Simulation summary

formula & space group & system & theory & cell volume per atom [Å³ per atom] & observed \\
\hline
α-tin monoxide & - & - & DFT (LDA) & 16.7 & volume 18.13 Å³/atom (296 K, diffraction) \\
cubic yttrium trialuminide & Fm$\bar{3}$m, no. 225 & - & DFT-PBEsol & 19.5 & - \\
GaAl4As4Bi & R3m & - & GFN1-xTB (tight binding) & 24.6 & - \\
monoclinic ordered Hf$_{0.5}$Zr$_{0.5}$Cl$_4$ & P2, no. 3 & (001) in-plane biaxial strain of +1% & optB88-vdW & 27.0 & - \\